Computed values

crystal	space group	case	theory	mean atomic volume [A^3/atom]	expt.
Nb2VHfN4	P2/m	-0.8% biaxial strain in the (100) plane	PET-OMAD-S (machine-learned potential)	10.2	-
NaH2N	I-4	at 2 GPa	DFT-PBEsol	10.9	NaH2N (Fddd) at ambient pressure: volume 11.79 Å³/atom (diffraction)